{"formula": "rhombohedral Co7CuNb3Ti", "sg": "R3m", "case": "-4.5% [11-20] uniaxial strain", "xc": "AM05", "theoretical band gap Eg [eV]": 0.00}
{"formula": "tetragonal barium titanium selenide", "sg": "P4mm", "xc": "GGA-PBEsol", "ρ_calc [g/cm^3]": 5.614, "average nearest-neighbor distance [Å]": 2.653, "a [Å]": 4.981, "length of lattice vector c [Å]": 5.031, "mean distance between the Se site and its first-shell neighbors [Å]": 2.477}
{"formula": "tetragonal As2Cu2GeHf2Si", "sg": "P-4m2", "xc": "HSE", "softest optical mode frequency at q = 0 (negative if unstable) [cm-1]": 80.20}
{"formula": "CaSiF6", "sg": "R-3", "case": "+1% uniaxial strain along [0001]", "xc": "PBE0", "theoretical band gap Eg [eV]": 10.53}
{"formula": "triclinic copper tungstate", "xc": "r²SCAN", "maximum distance from W to its first-shell neighbors [Å]": 2.177}
{"formula": "hexagonal CoHf3SSeTi3", "sg": "P-6", "xc": "GGA-PBEsol", "V/N [A^3/atom]": 15.9}
{"formula": "monoclinic HfRe2S3Se2Te", "sg": "Cm", "case": "(001) biaxial strain, ε = -1.6%", "xc": "r2SCAN+rVV10", "maximum distance from Re to its first-shell neighbors [Å]": 2.675, "εzz (z normal to the (001) plane) [%]": 1.122}
{"formula": "Y3AlO6", "sg": "R3", "case": "at 3 GPa", "xc": "GGA-PBEsol", "a [Å]": 5.499, "length of lattice vector c [Å]": 14.00, "ρ_calc [g/cm^3]": 5.296, "average nearest-neighbor distance [Å]": 2.016, "shortest Al nearest-neighbour distance [Å]": 1.924, "maximum distance from Al to its first-shell neighbors [Å]": 1.964}
{"formula": "trigonal Al5In3N7P", "sg": "P3m1", "xc": "r²SCAN", "a [Å]": 3.292, "length of lattice vector c [Å]": 22.40, "ρ_calc [g/cm^3]": 4.806, "average nearest-neighbor distance [Å]": 1.982}
{"formula": "Zr3In", "sg": "P63/mmc", "xc": "BLYP", "remark": "doubtful: it includes the strain energy of another functional's geometry", "formation energy [eV per atom]": -0.14}
{"formula": "tetragonal Ni4PdPt3", "sg": "P4mm", "xc": "GGA-PBEsol", "C44 [GPa]": 133.2, "isotropic Poisson ratio (VRH)": 0.324, "polycrystalline longitudinal sound velocity [km/s]": 4.960, "isotropic aggregate VS [km/s]": 2.533, "Debye temperature (elastic) [K]": 361.5}
{"formula": "Ag2Zn3Tl3", "sg": "R32", "xc": "OFR2", "V/N [A^3/atom]": 20.2}
{"formula": "cubic CoIrMnSn", "sg": "F-43m", "xc": "r²SCAN", "ρ_calc [g/cm^3]": 12.05, "average nearest-neighbor distance [Å]": 2.669, "a [Å]": 6.164, "avg. NN distance at the Sn site (8 neighbors) [Å]": 2.669}
{"formula": "orthorhombic AlCuNb", "sg": "Imma", "xc": "r²SCAN", "ρ_calc [g/cm^3]": 7.001, "average nearest-neighbor distance [Å]": 2.609, "a [Å]": 4.924, "cell parameter along the b axis [Å]": 5.082, "length of lattice vector c [Å]": 6.956, "avg. NN distance at the Nb site (16 neighbors) [Å]": 2.949}
{"formula": "cubic double perovskite barium zinc tungstate", "xc": "GGA-PBEsol", "bulk elastic modulus [GPa]": 143}
{"formula": "rhombohedral F6InIr", "sg": "R-3", "xc": "HSE", "theoretical direct gap Eg,dir [eV]": 3.631}
{"formula": "tetragonal NaOS2V2", "sg": "P4/mmm", "xc": "r²SCAN", "V/N [A^3/atom]": 17.1}
{"formula": "orthorhombic IrSn4", "sg": "Ccce", "xc": "GGA-PBEsol", "V/N [A^3/atom]": 22.8, "lab value": "IrSn4 (I41/acd): volume 22.66 Å³/atom (diffraction)"}
{"formula": "InVO4", "sg": "I41/a", "case": "+1.5% shear strain between [100] and [001]", "xc": "HSE", "CBM effective mass [m_e]": 1.01}
{"formula": "Sb3Al5PAs7", "sg": "Pm", "xc": "MACE-MPA-0 (machine-learned potential)", "V/N [A^3/atom]": 25.7}
{"formula": "tetragonal In4La3Y", "sg": "P4/mmm", "case": "+3% [100] uniaxial strain", "xc": "MACE-MPA-0 (machine-learned potential)", "V/N [A^3/atom]": 30.0}
{"formula": "Sn2HgSeTe2", "sg": "I4/mmm", "xc": "HSE", "formation energy [eV per atom]": -0.21}
{"formula": "orthorhombic AsKO6Ti2", "sg": "Amm2", "case": "at 6 GPa", "xc": "r²SCAN", "a [Å]": 7.596, "cell parameter along the b axis [Å]": 5.415, "length of lattice vector c [Å]": 5.653, "ρ_calc [g/cm^3]": 4.367, "average nearest-neighbor distance [Å]": 1.914, "avg. NN distance at the Ti site (6 neighbors) [Å]": 1.966}
{"formula": "orthorhombic Cu3NiTi2", "sg": "Cmmm", "case": "constrained to the Ti2Cu3Al lattice", "xc": "HSE12s", "remark": "doubtful: it relaxed to a cell whose proportions differ from the given one's by over 8%", "net magnetic moment μ [μ_B/atom]": 0.66}